Formula & Space group & Case & Functional & Magnetic moment per atom [μB/atom] & measured \\
\hline
Pt2FeVO6 & C2/c & - & PBE+U & 0.0 & - \\
CrNaO2 & R-3m & at 10 GPa & vdW-DF-cx & 0.7 & - \\
CrLaGe$_{3}$ & P6$_{3}$/mmc & FM spin arrangement & DFT-PBE & 0.3 & CrLaGe3 (hexagonal, P63/mmc): saturation moment per atom 0.25 μB \\
NiFeB & Ima2 & (001) biaxial strain, ε$_{∥}$ = +3.6%, ε$_{⊥}$ = 0 & DFT-PBE & 0.9 & - \\